DFT results

According to rVV10, IBr$_3$ [P$\bar{1}$, #2] (at a pressure of 1 GPa) (remark: without LO-TO splitting) has a highest zone-center phonon frequency of 204 cm-1.
According to PET-MAD-S 1.6 (machine-learned potential), CoGe$_2$ [Cmce, #64] ((100) in-plane biaxial strain of -1.5%) (remark: without LO-TO splitting) has a highest zone-center phonon frequency of 288 cm-1.
At the MACE-MPA-0 (machine-learned potential) level, luzonite Cu$_3$AsS$_4$ (under uniaxial strain of +3% in the [100] direction) (remark: without LO-TO splitting) shows a highest zone-center phonon frequency of 285 cm-1.
According to DFT (r2SCAN), GaAuO$_2$ [P6$_3$/mmc, #194] (remark: without LO-TO splitting) has a highest zone-center phonon frequency of 711 cm-1.
At the MACE-MPA-0 (machine-learned potential) level, SbGaSO$_6$ [P312, #149] (remark: without LO-TO splitting) shows a highest zone-center phonon frequency of 662 cm-1.
At the Stillinger-Weber (force field) level, beta-HgS [F-43m] (remark: without LO-TO splitting) shows a highest zone-center phonon frequency of 349 cm-1. In experiments on HgS (F-43m), the highest zone-centre phonon is 177 cm⁻¹ (film, optical spectra).
At the r²SCAN+D3(BJ) level, Ga$_2$In$_2$S$_3$Se [R3m, #160] ((0001) in-plane biaxial strain of +1%) (remark: without LO-TO splitting) shows a highest zone-center phonon frequency of 319 cm-1.
At the MACE-MPA-0+D3(BJ) (machine-learned potential) level, α-SeO$_2$ ((001) in-plane biaxial strain of -1%) (remark: without LO-TO splitting) shows a highest zone-center phonon frequency of 856 cm-1.
At the PET-OMAD-S (machine-learned potential) level, ordered In$_{0.2}$Al$_{0.8}$N [Imm2, #44] (remark: without LO-TO splitting) shows a highest zone-center phonon frequency of 762 cm-1.
At the PET-MAD-S 1.6 (machine-learned potential) level, K4SeTe [P4/mmm] (remark: without LO-TO splitting) shows a highest zone-center phonon frequency of 152 cm-1.
At the DFT-PBEsol level, Pt$_2$CsSe$_3$ [R$\bar{3}$m, #166] (remark: without LO-TO splitting) shows a highest zone-center phonon frequency of 230 cm-1.
According to DFT (r2SCAN), Al$_3$NP$_2$ [P$\bar{4}$m2, #115] (under uniaxial strain of -1.5% in the [001] direction) (remark: without LO-TO splitting) has a highest zone-center phonon frequency of 599 cm-1.
According to DFT-PBEsol, Cd$_3$PCl$_3$ [Pm, #6] (remark: without LO-TO splitting) has a highest zone-center phonon frequency of 357 cm-1.
According to DFT-PBEsol, MgWRh2 [P4/mmm] (remark: without LO-TO splitting) has a highest zone-center phonon frequency of 291 cm-1.
At the DFT (r2SCAN) level, Ruddlesden–Popper Ti$_2$Sr$_3$O$_7$ [I4/mmm, #139] ((001) in-plane biaxial strain of -1.6%) (remark: without LO-TO splitting) shows a highest zone-center phonon frequency of 671 cm-1.
At the DFT-PBEsol level, Al$_2$CaGe$_2$ [P$\bar{3}$m1, #164] (remark: without LO-TO splitting) shows a highest zone-center phonon frequency of 313 cm-1.